DFT results

hexagonal SrIn2P2 [P63/mmc] by HSE06 -> a-axis lattice thermal conductivity at 300 K (BTE, HSE06) 7.70 W/(m·K), κL along b at 300 K (BTE, HSE06) 7.70 W/(m·K), lattice thermal conductivity along the c axis at 300 K (BTE, HSE06) 5.23 W/(m·K), thermal-conductivity-weighted median phonon mean free path at 300 K from HSE06 BTE calculations 56.5 nm, orientation-averaged phonon thermal conductivity at 300 K excluding phonon-isotope scattering (BTE with the HSE06 hybrid functional) 6.91 W/(m·K), Γ_4ph/Γ_total of heat-carrying modes (300 K, BTE, HSE06) 6.9 %
tetragonal CuZn2InSe4 [I-42m] by HSE06 -> a-axis lattice thermal conductivity at 300 K (BTE, HSE06) 7.77 W/(m·K), κL along b at 300 K (BTE, HSE06) 7.77 W/(m·K), lattice thermal conductivity along the c axis at 300 K (BTE, HSE06) 8.06 W/(m·K), thermal-conductivity-weighted median phonon mean free path at 300 K from HSE06 BTE calculations 117.5 nm, orientation-averaged phonon thermal conductivity at 300 K excluding phonon-isotope scattering (BTE with the HSE06 hybrid functional) 7.96 W/(m·K), four-phonon contribution to the total scattering rate of heat-carrying phonons at 300 K (HSE06) 14.1 %
tetragonal Cd2GeSiP4 [I-4] by HSE06 -> a-axis lattice thermal conductivity at 300 K (BTE, HSE06) 14.51 W/(m·K), κL along b at 300 K (BTE, HSE06) 14.51 W/(m·K), lattice thermal conductivity along the c axis at 300 K (BTE, HSE06) 13.52 W/(m·K), thermal-conductivity-weighted median phonon mean free path at 300 K from HSE06 BTE calculations 539.5 nm, orientation-averaged phonon thermal conductivity at 300 K excluding phonon-isotope scattering (BTE with the HSE06 hybrid functional) 14.52 W/(m·K), Γ_4ph/Γ_total of heat-carrying modes (300 K, BTE, HSE06) 9.0 %
monoclinic La2CrO6 [C2/c] by HSE06 -> a-axis lattice thermal conductivity at 300 K (BTE, HSE06) 1.22 W/(m·K), κL along b at 300 K (BTE, HSE06) 2.18 W/(m·K), lattice thermal conductivity along the c axis at 300 K (BTE, HSE06) 2.30 W/(m·K), thermal-conductivity-weighted median phonon mean free path at 300 K from HSE06 BTE calculations 6.9 nm, orientation-averaged phonon thermal conductivity at 300 K excluding phonon-isotope scattering (BTE with the HSE06 hybrid functional) 1.88 W/(m·K), Γ_4ph/Γ_total of heat-carrying modes (300 K, BTE, HSE06) 19.8 %
tetragonal Zn2SnGeP4 [I-4] by HSE06 -> a-axis lattice thermal conductivity at 300 K (BTE, HSE06) 33.11 W/(m·K), κL along b at 300 K (BTE, HSE06) 33.11 W/(m·K), lattice thermal conductivity along the c axis at 300 K (BTE, HSE06) 32.94 W/(m·K), thermal-conductivity-weighted median phonon mean free path at 300 K from HSE06 BTE calculations 461.8 nm, orientation-averaged phonon thermal conductivity at 300 K excluding phonon-isotope scattering (BTE with the HSE06 hybrid functional) 35.79 W/(m·K), Γ_4ph/Γ_total of heat-carrying modes (300 K, BTE, HSE06) 9.2 %
rhombohedral CuGeAsS [R3m] by HSE06 -> a-axis lattice thermal conductivity at 300 K (BTE, HSE06) 12.99 W/(m·K), κL along b at 300 K (BTE, HSE06) 12.99 W/(m·K), lattice thermal conductivity along the c axis at 300 K (BTE, HSE06) 9.37 W/(m·K), thermal-conductivity-weighted median phonon mean free path at 300 K from HSE06 BTE calculations 154.9 nm, orientation-averaged phonon thermal conductivity at 300 K excluding phonon-isotope scattering (BTE with the HSE06 hybrid functional) 11.97 W/(m·K), Γ_4ph/Γ_total of heat-carrying modes (300 K, BTE, HSE06) 15.1 %
stannite Cu2CdSiTe4 [I-42m] by HSE06 -> a-axis lattice thermal conductivity at 300 K (BTE, HSE06) 4.97 W/(m·K), κL along b at 300 K (BTE, HSE06) 4.97 W/(m·K), lattice thermal conductivity along the c axis at 300 K (BTE, HSE06) 3.83 W/(m·K), thermal-conductivity-weighted median phonon mean free path at 300 K from HSE06 BTE calculations 114.5 nm, orientation-averaged phonon thermal conductivity at 300 K excluding phonon-isotope scattering (BTE with the HSE06 hybrid functional) 4.67 W/(m·K), Γ_4ph/Γ_total of heat-carrying modes (300 K, BTE, HSE06) 16.3 %
monoclinic LuYO2(O2) [Cm] by HSE06 -> a-axis lattice thermal conductivity at 300 K (BTE, HSE06) 16.31 W/(m·K), κL along b at 300 K (BTE, HSE06) 15.76 W/(m·K), lattice thermal conductivity along the c axis at 300 K (BTE, HSE06) 11.67 W/(m·K), thermal-conductivity-weighted median phonon mean free path at 300 K from HSE06 BTE calculations 53.7 nm, orientation-averaged phonon thermal conductivity at 300 K excluding phonon-isotope scattering (BTE with the HSE06 hybrid functional) 14.59 W/(m·K), Γ_4ph/Γ_total of heat-carrying modes (300 K, BTE, HSE06) 3.0 %
ε-Zn(OH)2 by HSE06 -> a-axis lattice thermal conductivity at 300 K (BTE, HSE06) 6.15 W/(m·K), κL along b at 300 K (BTE, HSE06) 6.14 W/(m·K), lattice thermal conductivity along the c axis at 300 K (BTE, HSE06) 7.25 W/(m·K), thermal-conductivity-weighted median phonon mean free path at 300 K from HSE06 BTE calculations 65.9 nm, orientation-averaged phonon thermal conductivity at 300 K excluding phonon-isotope scattering (BTE with the HSE06 hybrid functional) 6.64 W/(m·K), Γ_4ph/Γ_total of heat-carrying modes (300 K, BTE, HSE06) 15.0 %
orthorhombic Mg3MoN4 [Pmn21] by HSE06 -> a-axis lattice thermal conductivity at 300 K (BTE, HSE06) 40.03 W/(m·K), κL along b at 300 K (BTE, HSE06) 33.08 W/(m·K), lattice thermal conductivity along the c axis at 300 K (BTE, HSE06) 41.66 W/(m·K), thermal-conductivity-weighted median phonon mean free path at 300 K from HSE06 BTE calculations 147.0 nm, orientation-averaged phonon thermal conductivity at 300 K excluding phonon-isotope scattering (BTE with the HSE06 hybrid functional) 41.02 W/(m·K), Γ_4ph/Γ_total of heat-carrying modes (300 K, BTE, HSE06) 2.4 %
tetragonal Al2SiTe [I-42d] by HSE06 -> a-axis lattice thermal conductivity at 300 K (BTE, HSE06) 16.40 W/(m·K), κL along b at 300 K (BTE, HSE06) 16.40 W/(m·K), lattice thermal conductivity along the c axis at 300 K (BTE, HSE06) 14.99 W/(m·K), thermal-conductivity-weighted median phonon mean free path at 300 K from HSE06 BTE calculations 191.5 nm, orientation-averaged phonon thermal conductivity at 300 K excluding phonon-isotope scattering (BTE with the HSE06 hybrid functional) 16.72 W/(m·K), Γ_4ph/Γ_total of heat-carrying modes (300 K, BTE, HSE06) 8.1 %
cubic TiV2O4 [Fd-3m] by HSE06 (remark: without scattering by spins) -> a-axis lattice thermal conductivity at 300 K (BTE, HSE06) 29.17 W/(m·K), κL along b at 300 K (BTE, HSE06) 29.17 W/(m·K), lattice thermal conductivity along the c axis at 300 K (BTE, HSE06) 29.17 W/(m·K), orientation-averaged phonon thermal conductivity at 300 K excluding phonon-isotope scattering (BTE with the HSE06 hybrid functional) 29.30 W/(m·K), largest principal value of the lattice thermal conductivity tensor at 300 K (HSE06, phonon BTE) 29.17 W/(m·K)
tetragonal MgAl2GeN4 [I-42m] by HSE06 -> a-axis lattice thermal conductivity at 300 K (BTE, HSE06) 94.05 W/(m·K), κL along b at 300 K (BTE, HSE06) 94.05 W/(m·K), lattice thermal conductivity along the c axis at 300 K (BTE, HSE06) 90.46 W/(m·K), thermal-conductivity-weighted median phonon mean free path at 300 K from HSE06 BTE calculations 190.4 nm, orientation-averaged phonon thermal conductivity at 300 K excluding phonon-isotope scattering (BTE with the HSE06 hybrid functional) 105.02 W/(m·K), Γ_4ph/Γ_total of heat-carrying modes (300 K, BTE, HSE06) 1.5 %
trigonal La2O2Te [P-3m1] by HSE06 -> a-axis lattice thermal conductivity at 300 K (BTE, HSE06) 7.12 W/(m·K), κL along b at 300 K (BTE, HSE06) 7.12 W/(m·K), lattice thermal conductivity along the c axis at 300 K (BTE, HSE06) 8.50 W/(m·K), thermal-conductivity-weighted median phonon mean free path at 300 K from HSE06 BTE calculations 32.7 nm, orientation-averaged phonon thermal conductivity at 300 K excluding phonon-isotope scattering (BTE with the HSE06 hybrid functional) 7.70 W/(m·K), four-phonon contribution to the total scattering rate of heat-carrying phonons at 300 K (HSE06) 6 %
Mn2TiO6 [P-31m] by HSE06 (remark: without scattering by spins) -> a-axis lattice thermal conductivity at 300 K (BTE, HSE06) 10.72 W/(m·K), κL along b at 300 K (BTE, HSE06) 10.72 W/(m·K), lattice thermal conductivity along the c axis at 300 K (BTE, HSE06) 9.10 W/(m·K), orientation-averaged phonon thermal conductivity at 300 K excluding phonon-isotope scattering (BTE with the HSE06 hybrid functional) 10.22 W/(m·K), largest principal value of the lattice thermal conductivity tensor at 300 K (HSE06, phonon BTE) 10.72 W/(m·K)
monoclinic Lu2Hf2O7 [C2/m] by HSE06 -> a-axis lattice thermal conductivity at 300 K (BTE, HSE06) 5.82 W/(m·K), κL along b at 300 K (BTE, HSE06) 5.38 W/(m·K), lattice thermal conductivity along the c axis at 300 K (BTE, HSE06) 5.33 W/(m·K), thermal-conductivity-weighted median phonon mean free path at 300 K from HSE06 BTE calculations 39.8 nm, orientation-averaged phonon thermal conductivity at 300 K excluding phonon-isotope scattering (BTE with the HSE06 hybrid functional) 5.52 W/(m·K), Γ_4ph/Γ_total of heat-carrying modes (300 K, BTE, HSE06) 11.6 %
Sr2CaWO6 [P21/c] by HSE06 -> a-axis lattice thermal conductivity at 300 K (BTE, HSE06) 2.59 W/(m·K), κL along b at 300 K (BTE, HSE06) 2.42 W/(m·K), lattice thermal conductivity along the c axis at 300 K (BTE, HSE06) 2.64 W/(m·K), thermal-conductivity-weighted median phonon mean free path at 300 K from HSE06 BTE calculations 26.1 nm, orientation-averaged phonon thermal conductivity at 300 K excluding phonon-isotope scattering (BTE with the HSE06 hybrid functional) 2.60 W/(m·K), Γ_4ph/Γ_total of heat-carrying modes (300 K, BTE, HSE06) 11.2 %
chalcopyrite ZnSiAs2 by HSE06 -> a-axis lattice thermal conductivity at 300 K (BTE, HSE06) 21.26 W/(m·K), κL along b at 300 K (BTE, HSE06) 21.26 W/(m·K), lattice thermal conductivity along the c axis at 300 K (BTE, HSE06) 20.75 W/(m·K), thermal-conductivity-weighted median phonon mean free path at 300 K from HSE06 BTE calculations 266.4 nm, orientation-averaged phonon thermal conductivity at 300 K excluding phonon-isotope scattering (BTE with the HSE06 hybrid functional) 21.89 W/(m·K), Γ_4ph/Γ_total of heat-carrying modes (300 K, BTE, HSE06) 9.1 % [measured: thermal conductivity = 0.14 W/(cm K) (300 K), thermal conductivity = 14 W/(m K) (300 K)]
orthorhombic BiInTe [Pnma] by HSE06 -> a-axis lattice thermal conductivity at 300 K (BTE, HSE06) 1.35 W/(m·K), κL along b at 300 K (BTE, HSE06) 3.93 W/(m·K), lattice thermal conductivity along the c axis at 300 K (BTE, HSE06) 0.71 W/(m·K), thermal-conductivity-weighted median phonon mean free path at 300 K from HSE06 BTE calculations 30.5 nm, orientation-averaged phonon thermal conductivity at 300 K excluding phonon-isotope scattering (BTE with the HSE06 hybrid functional) 2.01 W/(m·K), Γ_4ph/Γ_total of heat-carrying modes (300 K, BTE, HSE06) 12.6 %
cubic Ca6SnO8 [Fm-3m] by HSE06 -> a-axis lattice thermal conductivity at 300 K (BTE, HSE06) 8.09 W/(m·K), κL along b at 300 K (BTE, HSE06) 8.09 W/(m·K), lattice thermal conductivity along the c axis at 300 K (BTE, HSE06) 8.09 W/(m·K), thermal-conductivity-weighted median phonon mean free path at 300 K from HSE06 BTE calculations 47.2 nm, orientation-averaged phonon thermal conductivity at 300 K excluding phonon-isotope scattering (BTE with the HSE06 hybrid functional) 8.22 W/(m·K), Γ_4ph/Γ_total of heat-carrying modes (300 K, BTE, HSE06) 4.1 %
tetragonal BeCdGe2As4 [I-42m] by HSE06 (remark: k-mesh untested) -> a-axis lattice thermal conductivity at 300 K (BTE, HSE06) 19.22 W/(m·K), κL along b at 300 K (BTE, HSE06) 19.22 W/(m·K), lattice thermal conductivity along the c axis at 300 K (BTE, HSE06) 13.53 W/(m·K), orientation-averaged phonon thermal conductivity at 300 K excluding phonon-isotope scattering (BTE with the HSE06 hybrid functional) 18.00 W/(m·K), largest principal value of the lattice thermal conductivity tensor at 300 K (HSE06, phonon BTE) 19.22 W/(m·K)
orthorhombic ZnTiN2 [Pna21] by HSE06 -> a-axis lattice thermal conductivity at 300 K (BTE, HSE06) 24.63 W/(m·K), κL along b at 300 K (BTE, HSE06) 25.31 W/(m·K), lattice thermal conductivity along the c axis at 300 K (BTE, HSE06) 24.92 W/(m·K), thermal-conductivity-weighted median phonon mean free path at 300 K from HSE06 BTE calculations 185.6 nm, orientation-averaged phonon thermal conductivity at 300 K excluding phonon-isotope scattering (BTE with the HSE06 hybrid functional) 25.68 W/(m·K), Γ_4ph/Γ_total of heat-carrying modes (300 K, BTE, HSE06) 3.7 %
orthorhombic Be2PN3 [Cmc21] by HSE06 -> a-axis lattice thermal conductivity at 300 K (BTE, HSE06) 102.76 W/(m·K), κL along b at 300 K (BTE, HSE06) 117.64 W/(m·K), lattice thermal conductivity along the c axis at 300 K (BTE, HSE06) 143.78 W/(m·K), thermal-conductivity-weighted median phonon mean free path at 300 K from HSE06 BTE calculations 139.6 nm, orientation-averaged phonon thermal conductivity at 300 K excluding phonon-isotope scattering (BTE with the HSE06 hybrid functional) 121.62 W/(m·K), Γ_4ph/Γ_total of heat-carrying modes (300 K, BTE, HSE06) 2.6 %
NdZnAsO [P4/nmm] by HSE06 -> a-axis lattice thermal conductivity at 300 K (BTE, HSE06) 7.89 W/(m·K), κL along b at 300 K (BTE, HSE06) 7.89 W/(m·K), lattice thermal conductivity along the c axis at 300 K (BTE, HSE06) 2.86 W/(m·K), thermal-conductivity-weighted median phonon mean free path at 300 K from HSE06 BTE calculations 19.1 nm, orientation-averaged phonon thermal conductivity at 300 K excluding phonon-isotope scattering (BTE with the HSE06 hybrid functional) 6.30 W/(m·K), Γ_4ph/Γ_total of heat-carrying modes (300 K, BTE, HSE06) 8.0 %